Simulation summary

formula; symmetry; system; functional; result; observed
NiTi2; I4/mmm; (110) face, spin polarization neglected; r2SCAN meta-GGA; surface energy 2.11 J/m2; -
Mg2SiO4; Fd-3m; -; r2SCAN meta-GGA; formation energy -3.02 eV/atom; formation enthalpy -2133.2 kJ/mol (γ (spinel), 298 K, assessed from calorimetry and phase equilibria)
cryolite-type F6InNa3; -; -; G₀W₀@r²SCAN (with r²SCAN's spin-orbit coupling added); "theoretical least direct gap by G0W0 with spin-orbit coupling 10.20 eV; theoretical excess of the least direct gap over the band gap by G0W0 with spin-orbit coupling 0.00 eV"; -
STe2Zn3; P3m1; -; G0W0 with spin-orbit coupling; theoretical band gap 1.38 eV; -
P2PtTh2; P63/mmc; -; r2SCAN meta-GGA; "density 10.78 g/cm³; energy above competing phases -26 meV/atom; cohesive energy 6.48 eV/atom; states at Fermi level 0.21 per eV per atom"; -
C54 Si2Ti; -; -; revTPSS; volume 13.8 Å³/atom; volume 14.14 Å³/atom (diffraction)
CuSiY; P63/mmc; (10-13) face; r2SCAN meta-GGA; work function 3.44 eV; -
CuO3Ta; R-3c; -; r2SCAN meta-GGA; magnetic moment 0.00 μB/atom; -
Ba3Bi4In4; Immm; -; r²SCAN+rVV10; magnetic moment 0.00 μB/atom; -
Mn3RuTa2; P63/mmc; double counting: fixed, bands: pbesol, kelvin: 300; PBEsol+DMFT at 300 K with a fixed double counting, paramagnetic; "paramagnet's gap by DMFT 0.0 eV; mass enhancement by DMFT 1.80; electronic heat capacity coefficient γ by DMFT, per formula unit 45.3 mJ/(mol K²); paramagnet's largest lasting local moment along one axis by DMFT 0.60 μB; largest instantaneous local moment along one axis by DMFT 2.23 μB"; -
CrFeO6Te; Cmmm; -; r2SCAN meta-GGA; volume 10.6 Å³/atom; -
FeSiZr; Pnma; -; PBEsol+DMFT at 600 K with a fixed double counting, paramagnetic; "paramagnet's gap by DMFT 0.0 eV; mass enhancement by DMFT 2.91; electronic heat capacity coefficient γ by DMFT, per formula unit 35.9 mJ/(mol K²); largest instantaneous local moment along one axis by DMFT 2.11 μB; lasting local moment by DMFT 1.36 μB"; -
AlGaO4Zn; Imma; -; r²SCAN+rVV10; "shear modulus 98 GPa; Young's modulus 254 GPa"; -
simmonsite AlF6LiNa2; -; -; r2SCAN meta-GGA; volume 10.3 Å³/atom; volume 10.65 Å³/atom (diffraction)
famatinite Cu3S4Sb; -; (102) face; r2SCAN meta-GGA; surface energy 0.32 J/m2; -
NaSm2Rh2; Immm; -; the Hubbard-I limit (on PBEsol, with multiplets scaled to measurement); "height of the empty 4f level above the Fermi level 1.22 eV; valence of the lanthanide in the Hubbard-I limit 3"; -
Y6FeSb2; P-62m; -; r2SCAN meta-GGA; "density 5.58 g/cm³; energy above competing phases 20 meV/atom; cohesive energy 4.47 eV/atom; states at Fermi level 0.63 per eV per atom"; -
As2Mn2Sr; P-3m1; -; r2SCAN meta-GGA; formation energy -0.93 eV/atom; -
Sr2(CN2)Br2; C2/m; -; r2SCAN meta-GGA; volume 23.1 Å³/atom; -
LiSr4B3N6; Im-3m; -; r2SCAN meta-GGA; bulk modulus 79 GPa; -
chalcopyrite BCuS2; -; -; derived from the RPA on formation and cohesion (on r²SCAN's orbitals); formation energy per S atom by the RPA -0.98 eV; -
ThIr3Ga2; P6/mmm; -; r2SCAN meta-GGA; magnetic moment 0.00 μB/atom; -
C5Ti6; C2/m; -; r2SCAN meta-GGA; magnetic moment 0.00 μB/atom; -
Au4Sb2O5; Pnna; -; r2SCAN meta-GGA; volume 16.4 Å³/atom; -
BaCa2MgO8Si2; P-3; (01-11) face; r2SCAN meta-GGA; surface energy 1.11 J/m2; -
MgRh2Sn; Fm-3m; -; r2SCAN meta-GGA; magnetic moment 0.00 μB/atom; -
Tl2S3; Cmc21; (110) surface; r²SCAN+rVV10; surface energy 0.32 J/m2; -
C4CrSc3; Immm; -; the RPA on formation and cohesion (on r²SCAN's orbitals); "formation energy by the RPA -0.53 eV per atom; cohesive energy by the RPA 6.01 eV per atom"; -
PbRb2Se2; P21/c; -; HSE06 hybrid DFT; theoretical band gap 2.05 eV; -
O4SeZn; F-43m; -; r2SCAN meta-GGA; magnetic moment 0.00 μB/atom; -
B4O14SeSr5; P4/mnc; -; r2SCAN meta-GGA; formation energy -2.67 eV/atom; -
B4Mg; Pnma; (001) face; r²SCAN+rVV10; surface energy 2.66 J/m2; -